| crystal | space group | case | measured | theory | result |
|---|---|---|---|---|---|
| NbCoSn | No. 216 | - | - | DD-RSH-CAM | calculated smallest direct gap 1.123 eV |
| GaAl3N2P2 | No. 6 | +3% uniaxial strain along [001] | - | revM06 | calculated smallest direct gap 3.002 eV |
| BeHg3TeS3 | No. 160 | -2.4% uniaxial strain along [1-100] | - | HSE | calculated smallest direct gap 1.224 eV; energy relative to the unstrained cell 2.348 meV/atom; uniaxial stress, positive in tension -1.243 GPa |
| ThCdNAs | No. 166 | - | - | HSE | calculated smallest direct gap 1.222 eV |
| MgCdSSe | No. 160 | - | - | mBJ | calculated smallest direct gap 2.613 eV |
| Ba2Y2O5 | No. 12 | - | - | HSE | calculated smallest direct gap 4.556 eV |
| InPO4 | No. 141 | - | - | DD-RSH-CAM | calculated smallest direct gap 6.985 eV |
| Ba3P2O2Se6 | No. 164 | +1.5% biaxial strain in the (0001) plane, other dimensions held | - | HSE | calculated smallest direct gap 2.027 eV |
| ZnSiN2 | No. 166 | +1% uniaxial strain along [0001] | - | GLLB-SC | calculated smallest direct gap 4.461 eV |
| Cu2CdSiSTe2Se | No. 8 | +3.6% shear strain between [100] and [010] | - | DD-r2SCANH | calculated smallest direct gap 1.296 eV |
| beta-TeO3 | - | -0.8% uniaxial strain along [0001] | - | LDA | calculated smallest direct gap 1.325 eV |
| MgSO4 | No. 82 | +0.5% uniaxial strain along [001] | - | B1WC | calculated smallest direct gap 7.439 eV; energy relative to the unstrained cell 0.033 meV/atom; uniaxial stress, positive in tension 0.082 GPa |
| As2O3 | P31c | - | As2O3 (monoclinic, P21/c): band gap = 4.0 eV | GLLB-SC | calculated smallest direct gap 4.817 eV |
| KAuSe2 | P4/mbm | -3% biaxial strain in the (100) plane | - | r²SCAN | calculated smallest direct gap 1.328 eV |
| TiHfO4 | No. 88 | - | - | HSE | calculated smallest direct gap 5.185 eV |
| Mg2Cd2SSe3 | P3m1 | - | - | HSE | calculated smallest direct gap 2.251 eV |
| Cd8S3SeTe4 | No. 156 | - | - | EV93 | calculated smallest direct gap 0.692 eV |
| KS | No. 71 | - | - | M06-SX | calculated smallest direct gap 2.979 eV |
| Al4PAs3 | No. 38 | - | - | PBEsol+D3 | calculated smallest direct gap 1.340 eV |
| H2HgNCl | No. 51 | +0.5% uniaxial strain along [010] | - | DD-r2SCANH | calculated smallest direct gap 5.100 eV |
| CaZnOS | No. 186 | - | optical gap = 4.5 eV (the peak of the host exciton's band, not its onset, at 10 K, by luminescence excitation spectroscopy, on a powder) | HSE | calculated smallest direct gap 3.960 eV |
| TiSn3S6Se2 | No. 166 | - | - | GW (G0W0@r2SCAN) | calculated smallest direct gap 1.318 eV |
| CsH2N | P21/m | - | - | evGW0@r2SCAN | calculated smallest direct gap 4.605 eV |
| Pt3HgO6 | Cmmm | - | - | HLE17 | calculated smallest direct gap 0.282 eV |
| Al3BN2P2 | No. 115 | +2.4% biaxial strain in the (001) plane, other dimensions held | - | optB88-vdW | calculated smallest direct gap 0.691 eV |
| Cs2TiF4Cl2 | C2/m | -0.8% biaxial strain in the (001) plane | - | DSH | calculated smallest direct gap 8.100 eV |
| LiSc2TaO6 | No. 146 | +2.25% biaxial strain in the (0001) plane | - | AM05 | calculated smallest direct gap 4.254 eV |
| Sr4As2ClBr | P2/m | - | - | HSE12s | calculated smallest direct gap 2.001 eV |
| ZrRhSb | No. 216 | +1% biaxial strain in the (110) plane | - | HSE | calculated smallest direct gap 2.407 eV |
| AgCaScF6 | No. 143 | - | - | MVS | calculated smallest direct gap 4.577 eV |
| In4Si3GeO14 | No. 6 | - | - | HSE | calculated smallest direct gap 4.077 eV |
| AgSc2AsSe2 | No. 119 | +2% uniaxial strain along [100] | - | HSE | calculated smallest direct gap 2.375 eV; energy relative to the unstrained cell 1.482 meV/atom; uniaxial stress, positive in tension 0.595 GPa |